Simulation summary

formula	space group	case	measured	functional	result
Cd2Au5MgPr2	R-3m	-	-	a learned potential, quasi-harmonic to first order, on a structure that the potential relaxed and DFT didn't	mean linear thermal expansion at 300 K by a learned potential 15.7 10⁻⁶/K; mean linear thermal expansion from 300 to 1000 K by a learned potential 15.9 10⁻⁶/K; mean Grüneisen parameter at 300 K by a learned potential 2.30; thermal pressure coefficient at 300 K by a learned potential 4.37 MPa/K; thermal expansion along a at 300 K by a learned potential 17.1 10⁻⁶/K; thermal expansion along b at 300 K by a learned potential 17.1 10⁻⁶/K
RbCaN6Br	Cmmm	-	-	r²SCAN	net magnetic moment 0.00 μB/atom
chalcopyrite MgSiP2	I-42d	-	band gap 2.34 eV (chalcopyrite, UV-vis-NIR transmittance)	HSE06	theoretical band gap 1.97 eV
lanthanum stannate pyrochlore	-	-	band gap 4.5 eV (pyrochlore)	HSE06	theoretical band gap 4.40 eV
RuNiLiGe	P4/nmm	-	-	r²SCAN, from the Fermi surface	mean plasma frequency 4.99 eV
antiperovskite InTi3N	-	-	-	r²SCAN, from the Fermi surface	mean plasma frequency 1.02 eV
In5CuTe8	P-42m	-	-	r²SCAN+rVV10	density 5.76 g/cm³; cohesive energy 3.07 eV/atom
MgAg2Sb	Cmcm	-	-	PBEsol, from the Fermi surface	mean plasma frequency 4.13 eV
tin(II) bromide iodide	Pnma	-	-	G0W0 from r²SCAN (with r²SCAN's spin-orbit coupling added)	theoretical least direct gap by G0W0 with spin-orbit coupling 3.40 eV; theoretical excess of the least direct gap over the band gap by G0W0 with spin-orbit coupling 0.00 eV
Cd2La3Sr	P4/mmm	-	-	PBEsol	net magnetic moment 0.00 μB/atom
Ga2CaSiO6	P21/c	-	-	r²SCAN	formation energy -2.67 eV/atom
Nd2CoAlO6	R-3	-	-	r²SCAN+U	volume 10.7 Å³/atom
AuLuO2	R-3m	-	-	an optimally tuned hybrid (PBE-based, with a spin-orbit correction)	theoretical excess of the least direct gap over the band gap, by the optimally tuned hybrid 0.00 eV
Ga2ZnNb	P4/mmm	-	-	r²SCAN	volume 15.3 Å³/atom
Pt9Pd6P2	R-3	spin polarization neglected	-	r²SCAN	volume 15.2 Å³/atom
gallium antimonate	Pmn21	-	-	HSE06	volume 12.3 Å³/atom